compound; symmetry; system; method; remark; result; observed
BiCdLi2MgSb; Pmm2; -; r2SCAN+SOC; -; hole mass (harmonic mean over directions) 0.082 m_e; -
mercury(II) telluride (HgTe); P42/mnm; +0.5% biaxial strain in the (001) plane; PBEsol; -; calculated band gap 0.00 eV; unstrained HgTe (F-43m): band gap = 0 eV (a semimetal, at an unstated temperature)
Br6HfMn; R-3; -; PBEsol; doubtful: two programs disagree under PBEsol; largest spin moment on one atom 4.426 μB; -
NbSe4Ti; P2/m; -; r2SCAN+D3(BJ); -; "lattice constant a 6.082 Å; lattice constant b 3.504 Å; lattice constant c 6.145 Å; density 5.790 g/cm³; mean distance to the nearest neighbour 2.560 Å; β of the conventional cell 90.03 °"; -
Cd2Pt3; P-3m1; -; PBEsol; -; "density of states within about 0.2 eV of the Fermi level 0.581 states/eV per atom; Drude plasma energy (mean over directions) 6.222 eV; Drude plasma energy (in the basal plane) 6.537 eV; Drude plasma energy (along c) 5.537 eV; resistivity times mean free path, ρλ (mean over directions) 8.798 10⁻¹⁶ Ω m²; resistivity times mean free path, ρλ (in the basal plane) 7.329 10⁻¹⁶ Ω m²"; -
BiOS; I4/mmm; -; HSE06; -; volume 18.8 Å³/atom; -
AgCuHf4; P4/mmm; -; PBEsol; -; formation energy -0.14 eV/atom; -
TiSTe; C2/m; -; rVV10; -; volume 24.8 Å³/atom; -
Cr2N6Ti3V; C2/m; -; SevenNet-0 (machine-learned potential); -; "highest zone-centre vibration of the computed cell 574.4 cm⁻¹; energy of mixing from TiCrN2 and TiVN2 in the R-3m structure 6.759 meV/atom"; -
Ba2Ca4HfO8; I4/mmm; -; r2SCAN; doubtful; hole mass (harmonic mean over directions) 0.795 m_e; -
tricarbon disulfide (C3S2); Cmce; at 1 GPa; PET-OMAD-S+D3(BJ) (machine-learned potential); "doubtful: it relaxed to a cell whose proportions differ from the given one's by over 8%; without LO-TO splitting"; highest zone-center phonon frequency 2165 cm-1; -
AuGa2V; P4/mmm; -; r2SCAN-L; -; "density of states within about 0.2 eV of the Fermi level 0.431 states/eV per atom; mean Fermi velocity 3.903 10⁵ m/s"; -
GaIn4P2Sb3; R3m; +0.8% biaxial strain in the (0001) plane; r2SCAN; -; strain normal to the (0001) plane -0.433 %; -
CoFe2Mn2Ni; P4mm; -; r2SCAN; -; calculated band gap 0.00 eV; -
BaCaLaNbO6; I-4; -; HISS; doubtful: it includes the strain energy of another functional's geometry; energy of mixing from Ba2LaNbO6 and Ca2LaNbO6 in the I4/m structure -5.409 meV/atom; -
Y2NiZn; Fm-3m; -; r2SCAN+rVV10; -; "density of states within about 0.2 eV of the Fermi level 0.577 states/eV per atom; mean Fermi velocity 4.542 10⁵ m/s"; -
Co2AlGa2; P-3m1; -; LDA; -; calculated band gap 0.00 eV; -
K4SnPbSe2Te2; Pm; -; HSE06; -; calculated band gap 1.43 eV; -
BaCuLaS2Te; Cmcm; -; r2SCAN; -; mean electron effective mass 0.75 m_e; -
NbNi2TiZn2; P-3m1; -; PBEsol; -; bulk modulus 172 GPa; -
In4NPAs2; R3m; +2% uniaxial strain along [1-100]; r2SCAN+SOC; -; volume 24.5 Å³/atom; -
Ba2BiO6Sc; R-3; -; WC; -; calculated band gap 1.39 eV; -
Co2FeNPd; P4/mmm; -; r2SCAN; -; "density of states within about 0.2 eV of the Fermi level 0.569 states/eV per atom; spin polarisation near the Fermi level -75.04 %; largest spin moment on one atom 2.938 μB"; -
HgS3Zn2; Imm2; -; PET-MAD-S 1.6 (machine-learned potential); -; formation energy -0.75 eV/atom; -
InLaS3; Pnma; -; PET-OMat-S (machine-learned potential); -; formation energy -1.36 eV/atom; -
Mg2C; Fm-3m; +1.5% biaxial strain in the (110) plane; LDA; -; "energy relative to the unstrained cell 4.161 meV/atom; mean in-plane stress, positive in tension 3.368 GPa"; -
Ag2Cu2LaLuZn6; Imm2; +0.8% biaxial strain in the (010) plane; SevenNet-l3i5 (machine-learned potential); -; "energy relative to the unstrained cell 0.792 meV/atom; mean in-plane stress, positive in tension 0.873 GPa"; -
Al6C6Ca2Mg; P-31m; -; PET-MAD-S 1.6 (machine-learned potential); -; "mean lattice thermal conductivity at 300 K 9.005 W/(m K); lattice thermal conductivity across the c axis at 300 K 10.44 W/(m K); lattice thermal conductivity along the c axis at 300 K 6.139 W/(m K); mean lattice thermal conductivity at 300 K with a single isotope of each element 9.149 W/(m K)"; -
AgRhS2; R-3m; -; PBEsol; -; calculated smallest direct gap 0.898 eV; -
AlN5Sc2Y2; R3m; -1% uniaxial strain along [1-100]; GW (G0W0@r2SCAN); -; calculated band gap 0.84 eV; -
BaSrI2Br2; Pmn21; -; PET-OMat-S (machine-learned potential); -; bulk modulus 25 GPa; -
Au2SnY; I4/mmm; -; HSE06; -; formation energy -0.71 eV/atom; -